DFT results

| compound | space group | case | expt. | functional | remark | computed lowest direct band-gap energy E_dir [eV] |
|---|---|---|---|---|---|---|
| SiGe | R3̄m | (0001) in-plane biaxial strain of +2% | - | HSE | - | 0.719 |
| HgZn4Se4Te | Imm2 | - | - | HSE | - | 1.308 |
| LiAlS₂ (lithium aluminum sulfide) | P3m1 | (0001) in-plane biaxial strain of +3% | - | GGA-PBEsol | - | 1.292 |
| MgZnO₂ (magnesium zinc oxide) | P3m1 | +1.6% strain along the [0001] axis, no transverse cell relaxation | MgZnO2 (alloy, P63mc): band gap = 4.5 eV (film) | GGA-PBE | - | 1.510 |
| SrC₂-II | - | - | - | HSEsol | - | 3.880 |
| K₂AgSbBr₆ | Fm3̄m | under an applied pressure of 3 GPa | - | HSE06@PBE | - | 2.671 |
| BScN2 | P-4m2 | - | - | GW (G0W0@PBE) | - | 1.802 |
| CaMgSi | Pnma | +2.4% uniaxial strain along [001], other dimensions held | unstrained CaMgSi (Pnma): band gap = 0.26 eV (photoemission) | HSE | doubtful: the step to a band edge, which was taken from another method's bands, may not hold here | 0.440 |